First-principles data

[CHGNet 0.3.0 (machine-learned potential)] BaAl4 (space group I4/mmm, no. 139): volume per atom = 23.9 A^3/atom
[DFT (PBE)] ordered Na0.5Li0.5C (space group C2/c, no. 15): volume per atom = 15.1 A^3/atom
[DFT (PBEsol)] CdS (space group P63mc, no. 186), +0.75% uniaxial strain parallel to [0001]: volume per atom = 24.7 A^3/atom; vs measured: unstrained CdS (F-43m): volume 24.81 Å³/atom (diffraction)
[DFT (PBE)] SiGe (space group P-6m2), +0.8% biaxial strain in the (0001) plane: volume per atom = 22.4 A^3/atom
[Stillinger-Weber (force field)] ordered Hg0.5Zn0.5Se0.5Te0.5 (space group R3m, no. 160), -1.2% equibiaxial strain in (0001): volume per atom = 27.8 A^3/atom
[SevenNet-0 (machine-learned potential)] In6AlAs7 (space group I-4m2, no. 119): volume per atom = 28.7 A^3/atom
[PBE+D3(BJ)] SnS2 (space group Fd-3m, no. 227): volume per atom = 23.1 A^3/atom
[DFT (PBEsol)] Ti10Ge5Si (space group Amm2): volume per atom = 15.6 A^3/atom
[DFT (PBE)] LiMnPO4 (space group Pnma, no. 62), +1.2% equibiaxial strain in (001): volume per atom = 11.2 A^3/atom; vs measured: unstrained LiMnPO4 (Pnma): volume 10.81 Å³/atom (diffraction)
[DFT (PBE)] CaCdZn (space group Ima2, no. 46), -3% equibiaxial strain in (001): volume per atom = 23.2 A^3/atom
[DFT (PBEsol)] YAlO3 (space group Imma, no. 74), -0.75% uniaxial strain parallel to [001]: volume per atom = 10.0 A^3/atom; vs measured: unstrained YAlO3 (P63/mmc): volume 12.34 Å³/atom (diffraction)
[GFN1-xTB (tight binding)] ordered W0.5Mo0.5Se2 (space group P-6m2, no. 187), +1.2% equibiaxial strain in (0001): volume per atom = 19.8 A^3/atom
[PBEsol+D3(BJ)] NaSr2SiI (space group P4mm, no. 99), +2% uniaxial strain parallel to [001]: volume per atom = 40.0 A^3/atom
[DFT (PBEsol)] BaPbZr2O6 (space group I4mm, no. 107), +0.8% equibiaxial strain in (001): volume per atom = 14.7 A^3/atom
[rigid-ion Morse (force field)] Sr2TiSnO6 (space group P4mm, no. 99), +2.25% equibiaxial strain in (001) (remark: doubtful): volume per atom = 13.1 A^3/atom
[rVV10] TiPdTe4 (space group P2/m, no. 10): volume per atom = 27.8 A^3/atom